PET-OMat-S (machine-learned potential) run on PbSnSeTe [No. 160] finished: lowest q = 0 optical phonon frequency ν_opt (minus sign if imaginary) = 30.02 cm⁻¹
DFT (LDA) run on CoPd₂NiGe₄ [No. 6], at 3 GPa finished: V/N = 14 Å^3/atom
DFT-PBEsol run on MgCu2-type ZrFe₂, -0.75% uniaxial strain along [110] finished: net magnetization = 1.0 μB per atom; vs experiment: unstrained ZrFe2 (cubic Laves, Fd-3m): saturation moment per atom = 1.04 μB (polycrystal, 4.2 K, saturation magnetization)
SevenNet-l3i5 (machine-learned potential) run on ZrSiC₂ [No. 156] finished: V/N = 14 Å^3/atom
DFT-PBE run on ordered Cd₀.₂Hg₀.₄Zn₀.₄S [No. 44], +0.75% biaxial strain in the (010) plane finished: conduction-band effective mass = 0.08 mₑ
DFT-PBE run on lithium orthotellurate (Li₆TeO₆) [No. 148] finished: lowest q = 0 optical phonon frequency ν_opt (minus sign if imaginary) = 173.4 cm⁻¹, direction-averaged optical dielectric constant = 3.055, directionally averaged long-wavelength refractive index = 1.748, birefringence n∥ − n⊥ relative to the optic axis = 0.040
GFN1-xTB (tight binding) run on hexagonal boron nitride, -3% biaxial strain in the (0001) plane finished: E(ε) − E(0) = 61.30 meV atom⁻¹, avg. in-plane stress (+ = tension) = -38.21 GPa
vdW-DF-C09 run on Fe₃Co [No. 123] finished: net magnetization = 2.2 μB per atom; vs experiment: Fe0.75Co0.25 (alloy, Im-3m): saturation moment per atom = 2.45 μB (magnetization)